Simulation summary

Crystal	Symmetry	Case	Functional	Remark	Result	experiment
monoclinic ordered Hg₀.₅Zn₀.₅Se	Cm	(010) surface, 6.2 Å thick	HISS	-	ionization energy 6.31 eV	-
triclinic CuGd₃O₆	P-1	(110) surface, 5.9 Å thick	DFT (PBEsol)	doubtful: the cells may differ in a second way, such as a distortion that only some of them made, so their differences needn't come from the stated change	calculated band gap 0.75 eV	-
monoclinic zinc molybdate	-	Mg_{Mo} defect, 1 out of 4	DFT (PBEsol)	-	substitutional energy 7.40 eV	-
monoclinic Ni₅PtPdCo₂	Cm	-	DFT (r2SCAN)	-	calculated band gap 0.00 eV	-
tetragonal Pb₂Ru	I4/mcm	-	SevenNet-l3i5 (machine-learned potential)	-	polycrystalline shear modulus in the Voigt-Reuss-Hill approximation 16.48 GPa; Hill Young's modulus EH 46.38 GPa; elastic constant C11 99.78 GPa; elastic constant C12 89.06 GPa; elastic constant C13 58.84 GPa; elastic constant C33 139.7 GPa	-
beta-molybdenum digermanide	I4/mmm	W_{Ge} defect, 1 out of 18	SOGGA	-	DOS near EF (about ±0.4 eV) 0.370 states/eV per atom	-
monoclinic MnMgF₄	C2/c	(001) surface, 5.5 Å thick	r2SCAN+rVV10	-	ionization energy 5.90 eV	-
tetragonal Ge₃Si₂C	I-4m2	(100) surface, H-terminated 7.4 Å slab	r2SCAN+D3(BJ)	doubtful: it includes the strain energy of another functional's geometry	γ (relative to bulk and molecular H₂) -0.112 J/m2	-
monoclinic NbBiBa₂O₆	C2/m	Zn_{Bi} defect, 1 out of 4	hybrid DFT (HSE06)	-	calculated largest energy gap near the Fermi level 2.873 eV; calculated highest occupied to lowest unoccupied eigenvalue gap 0.000 eV	NbBiBa2O6 (double perovskite, R-3): band gap = 2.8 eV (film, 300 K, UV-vis-NIR absorption)
orthorhombic NbHf₃CN₂	Imm2	-	GAM	-	DOS near EF (about ±0.2 eV) 0.418 states/eV per atom	-
La2AuGa7	P-4m2	-	SOGGA	-	DOS near EF (about ±0.4 eV) 0.312 states/eV per atom	-
cubic FeYF₆	Fm-3m	(001) surface, 4.1 Å thick	hybrid DFT (HSE06)	-	calculated band gap 4.22 eV	-
tetragonal In₂Pd	I4/mcm	-	DFT (r2SCAN)	doubtful	DOS near EF (about ±0.2 eV) 0.349 states/eV per atom	-
CoSb2-type iridium pernitride	-	(010) surface, 4.9 Å thick	DFT (LDA)	doubtful	E_vac − EF 6.00 eV	-
triclinic Pt₃Hf₂Se₅Te₅	P1	neutral V_{Te} defect (site 2 of 5), supercell size: 30 atoms	r2SCAN+D3(BJ)	-	mean outward relaxation of the nearest neighbours around the defect 0.012 Å; maximum atomic displacement in the host lattice 0.266 Å	-
orthorhombic AlGa₃In₂As₆	Pmm2	-	DFT (LDA)	-	calculated highest occupied to lowest unoccupied eigenvalue gap 0.000 eV	-
cubic Sc₄C₃	I-43d	Nb_{Sc} defect, 1 out of 16	hybrid DFT (HSE06)	-	calculated largest energy gap near the Fermi level 0.597 eV; calculated highest occupied to lowest unoccupied eigenvalue gap 0.000 eV	-
Pb4SnSe2Te3	Imm2	(010) surface, 12.6 Å film	optB88-vdW	-	calculated Eg (direct) 1.042 eV	-
monoclinic W₂Ti₂C₃	C2/m	(001) surface, 15.4 Å thick	hybrid DFT (HSE06)	-	E_vac − EF 4.01 eV	-
Cr3Si	Pm-3n	As substituting for Cr, 1 in 24	revTPSS	doubtful: it includes the strain energy of another functional's geometry	substitutional energy 2.16 eV	-
SrReO3	C2/m	(100) surface, 12.3 Å film	MACE-MPA-0 (machine-learned potential)	-	E_surf 0.52 J/m2	-
HfSn3S3Se5	P3m1	Sb substituting for S (site 3 of 3), 1 in 9	PET-OMat-S+D3(BJ) (machine-learned potential)	-	substitutional energy 1.54 eV	-
monoclinic Ba₂SiSSe₃	P2₁/m	neutral V_{Se} defect (site 2 of 2), supercell size: 28 atoms	DFT (r2SCAN)	-	mean outward relaxation of the nearest neighbours around the defect -0.395 Å; maximum atomic displacement in the host lattice 0.472 Å	-
tetragonal In₅N₂P₂Sb	I-4m2	(100) surface, 5.9 Å thick	hybrid DFT (HSE06)	doubtful: it includes the strain energy of another functional's geometry	E_surf 0.61 J/m2	-
monoclinic InNiCoSb	P2₁	-	HSE12s	-	DOS near EF (about ±0.2 eV) 0.325 states/eV per atom	-
tetragonal GaAlCu₄Y	I-4m2	-	DFT (PBEsol)	doubtful	RI at 589 nm 3.342; optical constant k at λ = 589 nm 3.328	-
Mg4Ag5Zn	-	(110) film, about 9 Å thick, with Cd for the outermost Mg	DFT (r2SCAN)	-	E_vac − EF 4.45 eV	-
ilmenite-type lithium niobate	-	Zn_{Nb} defect, 12.5% Zn-doped	DFT (PBEsol)	-	total magnetization of the cell 3 μ_B; largest local magnetic moment (spin contribution) 0.508 μ_B	-
Cd4SSe3	C2/m	neutral H interstitial, 32-atom cell, from the pure elements	DFT (PBEsol)	doubtful: it relaxed to a cell whose proportions differ from the given one's by over 8%	formation enthalpy 0.38 eV	-
monoclinic RhRb₂Cs₂O₄	Cm	-	SCAN	doubtful: it includes the strain energy of another functional's geometry	enthalpy of formation -1.33 eV per atom	-
rhombohedral Sn₄AuNi₂	R-3m	(11-20) surface, 8.4 Å thick	HSEsol	doubtful: it includes the strain energy of another functional's geometry	E_surf 1.08 J/m2	-
monoclinic BiLaO₂Te	P2₁/m	-	hybrid DFT (HSE06)	-	enthalpy of formation -2.01 eV per atom	-